Simulation summary

[HSE06] CuGaI4 (I-4, #82): computed band gap = 3.0 eV
[r2SCAN] Nb14S5 (Pnma, #62): G = 88 GPa, elastic modulus (E) = 230 GPa
[evGW0 from r2SCAN] CaZn2P2 (P-3m1, #164): Eg^dir (evGW₀) = 2.15 eV
[PBEsol] MgBeF4 (Cmcm, #63): V/N = 11 Å³ per atom
[r2SCAN] fcc mercury: magnetization M = 0.0 Bohr magnetons per atom
[r2SCAN] CoBO3 (10-14) (R-3c, #167), ISPIN = 1: surface formation energy = 1.3 J m-2
[r2SCAN] Ga5Cr(BO3)6 (1 2 2) (P-1, #2), on: cation: E_ads (H2O, metal/metalloid ion site) = -1.53 eV, E_ads (NH3, metal/metalloid ion site) = -1.84 eV, H2O adsorption energy minus NH3 adsorption energy on a metal/metalloid cation = 0.32 eV
[the study of doping limits (r2SCAN+rVV10, against HSE06's band edges)] LiMg2GaTe4 (I-42m, #121): p-type doping limit above the VBM = 0.77 eV, n-type Fermi-level limit below EC = 0.96 eV, min(n-type doping limit below CBM, p-type doping limit above VBM) = 0.77 eV
[B3LYP] Cu16RuSi7O24 (P1, #1): computed band gap = 1.6 eV
[HSE06] BC2N (Cm, #8): computed band gap = 0.8 eV [experimental value: BC2N (phase not stated): band gap = 2.0 eV]
[r2SCAN] Ca8Ti7TcO24 (P-1): density = 4.21 g/cm³, E_hull (compound itself excluded from the hull) = 1 meV/atom, cohesive energy = 6.42 eV atom⁻¹
[HSE06] johachidolite (CaAlB3O7): HSE06 Fermi surface complexity factor for electrons = 1, HSE06 electron effective mass along the lightest direction = 0.67 m_e, me* (HSE06, heaviest direction) = 1.15 m_e, smallest HSE06-calculated vertical energy difference between the electron band and the next band near the CB edge = 0.49 eV, assured Fermi surface complexity factor for electrons from HSE06 = 1, assured conduction-band density of states effective mass at the HSE06 level = 0.83 m_e
[r2SCAN] LiAgCu2I4 (I-42m, #121): formation enthalpy = -0.5 eV atom⁻¹
[HSE06] KAc3GeTe3 (R3m): computed band gap = 0.5 eV
[r2SCAN] Zr8Sn (I4/mmm): bulk modulus B = 98 GPa
[HSE06] Zn3Sb4O6F6 (I-43m, #217): formation enthalpy = -1.9 eV atom⁻¹
[r2SCAN] TiCoSi (F-43m): magnetization M = 0.3 Bohr magnetons per atom
[r2SCAN] Ba2MgB6O12 (R-3, #148): computed band gap = 6.1 eV [experimental value: optical gap = 6.97 eV (single crystal, UV transmission cut-off)]
[r2SCAN] TiCuZn2 (P4/mmm, #123): density = 7.05 g/cm³, E_hull (compound itself excluded from the hull) = 89 meV/atom, cohesive energy = 3.01 eV atom⁻¹, DOS(EF) = 0.38 per eV per atom
[HSE06, as a correction to r2SCAN+rVV10] Ra2CdO3 (0 1 0) (Imm2, #44), atoms: as cut: ionization energy I from DFT-HSE06 = 3.63 eV, HSE06 electron affinity = 1.79 eV
[r2SCAN] Ca2Th3Ge3C (P63/mcm): V/N = 24 Å³ per atom
[r2SCAN] YPt2GaSi (P4/nmm, #129): V/N = 18 Å³ per atom
[r2SCAN] ThMgAl44Si14 (P4/m): V/N = 16 Å³ per atom
[r2SCAN] BaO (Cmcm): density = 5.75 g/cm³, E_hull (compound itself excluded from the hull) = 113 meV/atom, cohesive energy = 5.09 eV atom⁻¹ [experimental value: BaO (Fm-3m): density = 5.992 g/cm³, cohesive energy = 983 kJ/mol (298 K, standard enthalpy of atomisation)]
[the study of adsorption in BEEF-vdW (on RPBE's structures)] Hf7Ti2Ge2N8 (0001) (P-6m2, #187), slab: large: Bayesian error estimate σ for the adsorption energy of hydrogen (BEEF-vdW) = 0.10 eV
[r2SCAN] Li3Nb2VO6 (Cmcm, #63): computed band gap = 1.4 eV
[r2SCAN] Sr(NO3)2 (Pa-3): G = 14 GPa, elastic modulus (E) = 37 GPa [experimental value: shear modulus = 13.8 GPa (298 K, Hill average of single-crystal elastic constants), Young's modulus = 36 GPa (298 K, Hill average of single-crystal elastic constants)]
[r2SCAN] Ti3Cr2Si3 (Cmcm, #63): V/N = 15 Å³ per atom
[r2SCAN+rVV10] Pb3SnTe4 (Pm-3m, #221): density = 7.72 g/cm³, E_hull (compound itself excluded from the hull) = 5 meV/atom, cohesive energy = 3.28 eV atom⁻¹
[r2SCAN] Zr2(CN2)N2 (P63/mmc, #194): V/N = 13 Å³ per atom
[r2SCAN] tetragonal cesium azide: V/N = 22 Å³ per atom
[r2SCAN] CsMoS2 (P-43m, #215): density = 2.64 g/cm³, E_hull (compound itself excluded from the hull) = 216 meV/atom, cohesive energy = 3.95 eV atom⁻¹